Ca5GaBr5 (C2/m, No. 12) by r2SCAN+rVV10 shifted to the HSE06 gap -> zero-frequency electronic refractive index 2.62, optical dielectric constant 6.85, index of refraction at 589 nm 2.56, optical anisotropy Δn in the long-wavelength limit 0.112, birefringence at 589 nm 0.045, optical absorption edge at 1 μm⁻¹ (direct transitions only) 1.21 eV
Ta4Cu2N (Fd-3m) by DFT (r2SCAN) -> ε′(633 nm) 0.16, imaginary dielectric function ε2(633 nm) 28
Li2PaUO6 (R-3, No. 148) by DFT (r2SCAN) -> unsigned on-site spin magnetic moment (U, w/ SOC) 0.84 Bohr magnetons, net spin moment with SOC 0.94 μB per formula unit
UPCl10 (P-1) by r2SCAN+rVV10 shifted to the HSE06 gap -> principal refractive index at 589 nm (33° from a) 1.80, refractive index at 589 nm in a direction 55° from the b axis 1.81, 589 nm refractive index for polarization 35° off the c-axis 1.81
HfPtAu2 (Pmmn, No. 59) by DFT (r2SCAN) -> R(450 nm) 49 %, R(550 nm) 47 %, R(633 nm) 44 %, R(650 nm) 44 %
BaVMoO6 (C2, No. 5) by r2SCAN+U -> NV (300 K) 2.8e+20 cm^-3, energy separation to the next valence band of the same spin 1.50 eV, depth of the opposite-spin valence-band top below the VBM 1.64 eV
TiNb5C4 (C2/m, No. 12) by DFT (r2SCAN) -> abs. cross section per particle volume (small sphere in water, 400–700 nm) 12 μm²/μm³, abs. cross section per particle volume (small sphere in water, 700–1350 nm) 4.4 μm²/μm³
Ni3Co3Te8 (R-3m) by DFT (r2SCAN) -> ε″ (interband, 3 eV) 11, ε″ (interband, 5 eV) 8.2
Sr3NiIn3Ge2 (P-62m, No. 189) by DFT (r2SCAN) -> Sr-site Vzz -2.07 ×10²¹ V/m², EFG asymmetry parameter η at the Sr site 0.87, magnitude of e²qQ/h at the Sr site 15.3 MHz, max. NQR freq. (Sr) 2.38 MHz, Ni-site Vzz 3.47 ×10²¹ V/m², EFG asymmetry parameter η at the Ni site 0.00
double perovskite Ba2MgWO6 by DFT (r2SCAN) -> B0 136 GPa; vs experimental value: bulk modulus = 137 GPa (powder, high-pressure equation of state)
Sr2La2MgMnO8 (C2/m) by r2SCAN+U -> V/N 13.3 A^3/atom
Gd3ZnO (Pm-3m) by DFT (r2SCAN) -> plasma frequency ωp 2.70 eV, √⟨v_F²⟩ 3.47 ×10⁵ m/s, product of resistivity and mean free path 25.1 ×10⁻¹⁶ Ω m²
Hf3MoB4 (Pm, No. 6) by DFT (r2SCAN) -> R(450 nm) 47 %, R(550 nm) 49 %, R(633 nm) 47 %, R(650 nm) 47 %
VMo15 (Cmmm, No. 65) by DFT (r2SCAN) -> vanadium 3d occupation number per atom 3.8, normalized first moment of the occupied V 3d projected density of states about EF -1.94 eV, molybdenum 4d occupation number per atom 5.2, normalized first moment of the occupied Mo 4d projected density of states about EF -2.89 eV
AgGeTe2 (Pmn2_1, No. 31) by r2SCAN+rVV10 -> density of electronic states at εF 0.47 per eV per atom
VNiZn (Pmmn) by DFT (r2SCAN) -> plasma frequency ωp 4.14 eV, √⟨v_F²⟩ 3.57 ×10⁵ m/s, product of resistivity and mean free path 11.9 ×10⁻¹⁶ Ω m², minimum unscreened plasma frequency 3.03 eV, ωp,max 5.04 eV, product of bulk resistivity and mean free path (ρ0λ) along the optimal axis 7.62 ×10⁻¹⁶ Ω m²
HoIrF7 (P2_1, No. 4) by DFT (r2SCAN) -> first-neighbor distance r(Ir–F) 1.92 Å, first-neighbor distance r(Ho–F) 2.13 Å
BaAgTeCl (P4/nmm, No. 129) by r2SCAN+rVV10 -> calculated minimum direct energy gap 1.70 eV, calculated electronic band gap Eg with SOC included 1.49 eV
CrVWO6 (P-31c) by r2SCAN+U -> Cr-site Vzz -0.47 ×10²¹ V/m², EFG asymmetry parameter η at the Cr site 0.00, magnitude of e²qQ/h at the Cr site 1.70 MHz, max. NQR freq. (Cr) 0.850 MHz, V-site Vzz 7.63 ×10²¹ V/m², EFG asymmetry parameter η at the V site 0.00
Sr2Pd6InGe (C2/m, No. 12) by DFT (r2SCAN) -> mean imaginary part of the interband dielectric function from 800 to 2500 nm 26
Pr5CuBi3 (P6_3/mcm, No. 193) by r2SCAN+rVV10 -> Cu-site Vzz -1.87 ×10²¹ V/m², EFG asymmetry parameter η at the Cu site 0.00, magnitude of e²qQ/h at the Cu site 9.97 MHz, max. NQR freq. (Cu) 4.98 MHz, Bi-site Vzz -10.5 ×10²¹ V/m², EFG asymmetry parameter η at the Bi site 0.93
VFe6Co (P4/mmm, No. 123) by r2SCAN + spin-orbit coupling -> V orbital moment for magnetization along the c axis -0.027 Bohr magnetons, Co orbital moment for magnetization along the c axis 0.068 Bohr magnetons, orbital moment per V atom (M ∥ a) -0.028 Bohr magnetons, orbital moment per Co atom (M ∥ a) 0.068 Bohr magnetons
Fe7GaN2 (Fm-3m, No. 225) by DFT (r2SCAN) -> ε″ (interband, 0.5 eV) 58, ε″ (interband, 0.75 eV) 45, ε″ (interband, 1 eV) 33, ε″ (interband, 1.25 eV) 23, ε″ (interband, 1.5 eV) 22, ε″ (interband, 2 eV) 15
Mg8ZnAl2 (Immm) by DFT (r2SCAN) -> elastic modulus c44 23.1 GPa, elastic modulus c55 13.4 GPa, elastic modulus c66 33.8 GPa